Simulation summary

- Ge2Sb4S3Te5 in Pm, sheet, 2 layers: rev-vdW-DF2 (remark: doubtful) WF 5.50 eV
- β-NiAl, (110) surface plane, 8.1 Å film: RPBE WF 4.63 eV [experiment: work function 4.81 eV (CsCl structure (B2), (110) face, photoemission low-energy cutoff)]
- hcp Y in P63/mmc, #194, (10-10) surface plane, 15.6 Å film: LDA WF 3.45 eV [experiment: Y (P63/mmc): work function 2.98 eV]
- trigonal Te in P3121, (10-11) surface, 14.8 Å film: PBE WF 5.17 eV [experiment: Te (P3121): work function 4.7 eV (polycrystal, preferred literature value)]
- LaIn3, (111) film, about 8 Å thick, with Cd for the outermost In: PBEsol WF 3.20 eV
- HfTaSe4, sheet, under -3% of biaxial strain in its plane: r2SCAN WF 4.87 eV
- HfTiGeSi3, (100) film, about 9 Å thick (on the ordered crystal's own axes), with Sn for the outermost Ge: PBE WF 4.09 eV
- FeS, Li incorporated on the Fe sublattice (Li_Fe) in a sheet, 5.56% Li: PBE WF 4.75 eV
- FeCo2, (0001) film, about 12 Å thick ({111} on the underlying cubic axes), with Pt for the outermost Co: PBE WF 5.12 eV
- TiC, (001) film, about 13 Å thick, with Nb for the outermost Ti: PBEsol WF 3.63 eV
- Ir2ZnB2 in I4/mmm, #139, (101) surface plane, 11.5 Å film: PBEsol WF 4.68 eV
- 4H-NbSe2 in P-6m2, sheet, 4 layers: r2SCAN WF 5.75 eV [experiment: NbSe2 (P63/mmc): work function 5.9 eV]